KHgAs (P63/mmc): theory against experiment

Band gap
- calculated, DFT-HSE06: 0.00 eV
- calculated, DFT (LDA): 0.00 eV
- calculated, MS2: 0.00 eV
- calculated, DFT-r2SCAN: 0.00 eV
- calculated, WC: 0.00 eV
- calculated, PBE+D3: 0.00 eV
- calculated, SCAN: 0.00 eV
- calculated, r2SCAN+rVV10: 0.00 eV
- calculated, DFT-PBE: 0.00 eV
- calculated, HSEsol: 0.00 eV
- calculated, revPBE: 0.00 eV
- calculated, DFT-PBEsol: 0.00 eV
- measured: 0.14 eV (single crystal, thermal activation fit of resistivity)

Lattice constant a
- calculated, DFT-r2SCAN: 4.562 Å
- calculated, DFT-PBEsol: 4.53 Å
- measured: 4.506 Å (diffraction)

Lattice constant c
- calculated, DFT-PBEsol: 9.961 Å
- calculated, DFT-r2SCAN: 9.95 Å
- measured: 9.976 Å (diffraction)